grossular (Ca3Al2Si3O12), ion: Mn4+ | a hybrid's calculation of manganese's light (HSE06 ΔSCF on r2SCAN+U's structure, scaled to measurement) | energy of Mn⁴⁺'s ²E line 1.82 eV